PBEsol run on rocksalt TiN finished: atomic volume = 9.3 A^3/atom [observed: volume 9.51 Å³/atom (diffraction)]
r²SCAN+D3(BJ) run on 2H-SnS2 (#164), -3.6% (0001) biaxial strain finished: atomic volume = 21.9 A^3/atom
PBE run on cubic perovskite HgCsF3 (#221), +2.4% (001) biaxial strain finished: atomic volume = 21.3 A^3/atom [observed: unstrained HgCsF3 (Pm-3m): volume 19.09 Å³/atom (diffraction)]
PBE run on indium gallium aluminum phosphide In2GaAl2P5 (#8), -2% (010) biaxial strain finished: atomic volume = 22.3 A^3/atom
PET-OMat-S (machine-learned potential) run on C14 HfFe2 (P63/mmc), +2.25% uniaxial strain along [0001] finished: atomic volume = 14.1 A^3/atom
MACE-MPA-0 (machine-learned potential) run on LaGe2TaO6 (#123) finished: atomic volume = 16.1 A^3/atom
GFN1-xTB (tight binding) run on niobium tungsten molybdenum sulfide NbW2MoS8 (#156), +1.6% (0001) biaxial strain finished: atomic volume = 17.5 A^3/atom
PET-OMat-S (machine-learned potential) run on Sb (#221), pressure: 2 GPa finished: atomic volume = 28.8 A^3/atom [observed: Sb (Pm-3m) at ambient pressure: volume 31.55 Å³/atom (diffraction)]
PW91 run on PbSrHfTiO6 (Pmm2) finished: atomic volume = 13.6 A^3/atom
SevenNet-0 (machine-learned potential) run on WO3 (Pm-3m) finished: atomic volume = 14.4 A^3/atom [observed: WO3 (P21/c): volume 13.24 Å³/atom (diffraction)]
PBEsol run on Si3C (#160), -1% axial strain in the [0001] direction (remark: doubtful: the k-mesh, or the interpolation on it, may be too coarse) finished: atomic volume = 14.2 A^3/atom
PW91 run on gallium aluminum nitride GaAlN2 (#160), +3% (0001) biaxial strain finished: atomic volume = 11.9 A^3/atom
PBE run on Mg-Sm-Fe compound Mg9Sm11Fe4 (#65) finished: atomic volume = 25.7 A^3/atom
PBEsol run on copper cadmium tin oxide Cu2CdSnO4 (#164), +3.6% (0001) biaxial strain finished: atomic volume = 15.1 A^3/atom
PBE run on WMo2N3 (P63/mmc) finished: atomic volume = 10.1 A^3/atom
PBE run on InGaO3 (Pnma) finished: atomic volume = 11.0 A^3/atom [observed: InGaO3 (P63/mmc): volume 11.42 Å³/atom (diffraction)]
r²SCAN run on Be4Te3Se (P-43m) finished: atomic volume = 21.3 A^3/atom
PBE run on tetragonal LaOF finished: atomic volume = 16.4 A^3/atom [observed: volume 16.32 Å³/atom (diffraction)]
PET-OMat-S (machine-learned potential) run on Fe-Co-Pd compound Fe2CoPd (#123) finished: atomic volume = 12.7 A^3/atom
PBE+U run on cesium nickel tin oxide CsNiSn3O8 (#8) finished: atomic volume = 14.1 A^3/atom
PBEsol run on aluminum gallium oxide AlGa3O6 (#8) finished: atomic volume = 10.2 A^3/atom
LDA run on TiZr2Ta5Si4 (Cmm2), -3% uniaxial strain along [010] finished: atomic volume = 15.8 A^3/atom
PET-OMAD-S (machine-learned potential) run on Sn2Pb2SeSTe2 (#6), -0.5% (001) biaxial strain finished: atomic volume = 28.9 A^3/atom
SevenNet-l3i5 (machine-learned potential) run on Hf5CN4 (R-3m) finished: atomic volume = 11.9 A^3/atom